## ordered Si0.875Ge0.125 [P-43m, no. 215]
DFT (PBE) results
calculated smallest direct gap: 0.418 eV

## Al2 Ru1 Ti1 [Fm-3m, no. 225]
DFT (PBEsol) results
remark: without LO-TO splitting
highest zone-center phonon: 346 cm-1

## Al4 Ga1 In1 N6 [Cm, no. 8], -1.5% [100] uniaxial strain
DFT (r2SCAN) results
calculated smallest direct gap: 2.945 eV

## GeSi3 [P3m1], +0.8% uniaxial strain along [0001]
PBE0@PBE results
calculated band gap: 1.58 eV

## F5 O1 Sn2 [C2/m, no. 12]
DFT (LDA) results
formation energy: -2.48 eV/atom

## wurtzite BN, +1% biaxial strain parallel to (10-10)
GFN1-xTB (tight binding) results
volume: 6.0 Å³/atom
lab value: unstrained BN (F-43m): volume = 5.91 Å³/atom (diffraction)

## Mg2ZnO3 [C2/m], -3% biaxial strain in the (001) plane, other dimensions held
PBE0@PBE results
calculated smallest direct gap: 6.134 eV

## In2 O4 Pb1 [Cc, no. 9]
PW91 results
remark: doubtful
hole mass (harmonic mean over directions): 3.455 m_e

## Ag1 Al9 Cu1 Ir1 [P4mm, no. 99], +0.75% biaxial strain parallel to (001)
MACE-MPA-0 (machine-learned potential) results
energy relative to the unstrained cell: 0.752 meV/atom
mean in-plane stress, positive in tension: 1.039 GPa

## Pd1 S6 Ta2, freestanding sheet
WC results
density of states within about 0.2 eV of the Fermi level: 0.159 states/eV per atom

## elpasolite Cs2LiLaBr6 [Fm-3m]
DFT (PBEsol) results
volume: 34.7 Å³/atom

## Bi1 In1 [Immm, no. 71]
PET-OMat-S (machine-learned potential) results
formation energy: 0.03 eV/atom

## ordered Hf0.75Zr0.25S1.5Se0.5 [Pm, no. 6], +1.5% biaxial strain parallel to (001)
DFT (LDA) results
calculated smallest direct gap: 0.428 eV

## Nb1 O3 Rb1 [P4mm, no. 99]
PET-OMAD-S (machine-learned potential) results
remark: doubtful: the cells may differ in a second way, such as a distortion that only some of them made, so their differences needn't come from the stated change
volume: 16.0 Å³/atom
lab value: Nb1 O3 Rb1 (P-1): volume = 17.27 Å³/atom (diffraction)

## Cu2SiO3 [Cmc21]
DFT (PBE) results
remark: doubtful
hole mass (harmonic mean over directions): 2.109 m_e

## Ni4 Pt3 [Cm, no. 8], ferromagnetic
LDA (VWN) results
density of states within about 0.4 eV of the Fermi level: 1.573 states/eV per atom
spin polarisation near the Fermi level: -43.08 %
largest spin moment on one atom: 0.766 μB

## ordered Cd0.5Zn0.5Te [R3m, no. 160]
BLYP results
remark: doubtful: it includes the strain energy of another functional's geometry
energy relative to the P3m1 structure: -7.08 meV/atom

## As2 S4 Sn1 [Pnma, no. 62]
DFT (PBE) results
calculated smallest direct gap: 0.764 eV

## β-GaAlO3, -3% biaxial strain parallel to (001)
vdW-DF2 results
hole mass (harmonic mean over directions): 2.401 m_e

## La1 Ru3 Si2 [P6/mmm, no. 191], -1% biaxial strain parallel to (10-10)
DFT (r2SCAN) results
density of states within about 0.2 eV of the Fermi level: 0.806 states/eV per atom

## ordered W0.5Mo0.5O3, freestanding sheet, +1.5% in-plane biaxial strain
hybrid DFT (HSE06) results
remark: doubtful
electron affinity: 7.90 eV

## cuprite Cu2O
DFT (PBEsol) results
volume: 12.6 Å³/atom
lab value: volume = 12.97 Å³/atom (diffraction)

## Li4AgF5 [C2/m], +0.75% biaxial strain in the (001) plane
DFT (PBE) results
remark: doubtful
hole mass (harmonic mean over directions): 8.486 m_e

## Hf1 O2 [Pca21, no. 29]
hybrid DFT (HSE06) results
calculated band gap: 6.06 eV
lab value: Hf1 O2 (monoclinic, P21/c): band gap = 5.8 eV